crystal, space group, system, theory, mean atomic volume [Å3/atom], observed
tau-MnAl, -, -1.6% biaxial strain in the (110) plane, r²SCAN, 13.2, -
SrGaAlS4, P4/nbm, -, r²SCAN0, 23.6, -
MgScCu2, Fm-3m, +2% biaxial strain in the (111) plane, OFR2, 16.1, -
KBr2, C2/m, +4.5% biaxial strain in the (100) plane, r²SCAN, 41.1, -
rock-salt InAs, Fm-3m, -, PET-MAD-S 1.6 (machine-learned potential), 23.0, InAs (F-43m): volume 27.79 Å³/atom (diffraction)
CsK2AsO4, I-42m, at 10 GPa, DFT-LDA, 15.9, -
In2SbP, P-4m2, -, r²SCAN, 30.2, -
GaAl4P2As3, I-4m2, +1.5% uniaxial strain along [110], GFN1-xTB (tight binding), 21.9, -
ordered Mg0.25Zn0.75S0.75Te0.25, P3m1, -, BEEF-vdW, 23.5, -
SrZrN2, R-3m, +1.2% biaxial strain in the (0001) plane, vdW-DF2, 15.9, -
ordered Si0.5Ge0.25Sn0.25, P3m1, -, OFR2, 23.8, -
CSi11, P-4m2, -, r²SCAN, 18.3, -
Hf2W3, R-3m, -, r²SCAN+SOC, 17.6, -
Nd2AuZnSi2, P-6m2, -, SevenNet-0 (machine-learned potential), 21.9, -
HfZrCGe, P-6m2, -, GGA-PBEsol, 15.8, -
Ba2Ca2SiGeO8, Pm, -, GAM, 16.4, -
Cd2HgSeTe2, C2, -, r²SCAN, 29.7, -
ZrNbZn, I4mm, -, r²SCAN, 18.2, -
Mg2IrCu3, R-3m, -, DFT-LDA, 13.9, -
LuIn3C6N12, R3, -, GGA-PBEsol, 14.4, -
CeCuSi, P6_3/mmc, -, PBEsol+U, 19.1, volume 20.44 Å³/atom (diffraction)
BaRh2GeAs, Fmm2, -, PET-OMAD-S (machine-learned potential), 20.8, -
Ga5PBi2Sb2, R3m, -, GGA-PBEsol, 28.0, -
NbSi4GeC4, Cm, -, GFN1-xTB (tight binding), 13.5, -